First-principles data

| crystal | space group | system | method | volume [Å³/atom] | expt. |
|---|---|---|---|---|---|
| GeSi₂ | No. 8 | - | GFN1-xTB (tight binding) | 23 | - |
| CsCl-type RbI | Pm-3m | +1% biaxial strain in the (001) plane | PBE | 46 | unstrained RbI (Fm-3m): volume = 49.47 Å³/atom (diffraction) |
| Na2IrO3 | C2/m | +1.5% uniaxial strain along [100] | PBE | 12 | - |
| Pb2ZrHfO6 | P4mm | - | MACE-MPA-0 (machine-learned potential) | 15 | - |